Crystal & Space group & System & Functional & Remark & Result & experiment \\
\hline
CaCu5-type LaNi5 & P6/mmm & - & r2SCAN+D4 & - & net moment 0.3 μB per atom & - \\
monoclinic YCd$_{4}$O(BO$_{3}$)$_{3}$ & Cm & r2SCAN-optimized structure & G0W0 and the Bethe-Salpeter equation, for the lowest exciton, which may be dark or indirect & estimated for the indirect exciton, with the direct one at 4.08 eV & calculated optical gap 3.93 eV & - \\
wolframite indium tantalate & P2/c & - & r²SCAN & - & isotropic shear modulus 76.4 GPa; isotropic Poisson's ratio 0.322; elastic constant C11 272 GPa; elastic constant C12 157 GPa; elastic constant C13 156 GPa; elastic constant C44 80.1 GPa & - \\
antifluorite Li2S & Fm-3m & - & HSEsol & - & calculated band gap 4.2 eV & - \\
1T-zirconium disulfide & - & - & B3LYP & it relaxed far from the starting structure; without LO-TO splitting & top optical phonon 333 cm⁻¹ & highest zone-centre phonon 335 cm⁻¹ (Raman at room temperature) \\
La3Ni & Pnma & - & RPBE & - & lattice constant a 7.277 Å; lattice constant b 10.414 Å; lattice constant c 6.707 Å & - \\
orthorhombic Eu$_{3}$In$_{2}$P$_{4}$ & Pnnm & - & HSE & - & net moment 2.3 μB per atom & - \\
L12 Fe$_{3}$Pt & Pm-3m & - & BEEF-vdW, with its ensemble's spread & - & energy of formation -0.1 eV per atom & - \\
orthorhombic Sr$_{4}$V$_{2}$O$_{4}$(Se$_{2}$O$_{5}$)(SeO$_{3}$)$_{4}$ & Fdd2 & r2SCAN-optimized structure & PBE0 & - & calculated least direct gap 4.92 eV & band gap 2.66 eV (powder, UV-vis diffuse reflectance) \\
monoclinic CaAl$_{4}$O$_{7}$ (calcium dialuminate) & C2/c & - & rev-vdW-DF2 & - & energy of formation -3.2 eV per atom & formation enthalpy -3.436 eV/atom (298 K) \\
hcp ruthenium & P6$_{3}$/mmc & - & SCAN & - & elastic constant C33 726 GPa; elastic constant C44 209 GPa; elastic constant C66 213 GPa & C33 626 GPa (single crystal, 295 K, picosecond acoustics), C44 181 GPa (hcp, 300 K), C66 191.3 GPa (hcp, single crystal, 173 K) \\
KH & Fm-3m & - & PBE0 & - & volume 23 Å³ per atom & volume 23.15 Å³/atom (diffraction) \\
SrCrO4 & P21/c & - & RPBE & - & energy of formation -2.3 eV per atom & formation enthalpy -1435 kJ/mol, or -2.479 eV/atom (monoclinic) \\
orthorhombic calcium silicon nitride & - & r2SCAN-optimized structure & PBE0 & - & calculated least direct gap 5.48 eV & optical gap 4.16 eV (orthorhombic, powder, diffuse reflection spectrum) \\
hexagonal Zn$_{2}$Mo$_{3}$O$_{8}$ & P6$_{3}$mc & - & optB88-vdW & - & lattice constant a 5.805 Å; lattice constant c 9.981 Å & a = 5.776 Å (synchrotron powder diffraction) \\
CuSO4 & Pnma & - & revPBE & it relaxed far from the starting structure; in its own antiferromagnetic order & net moment 0.0 μB per atom & - \\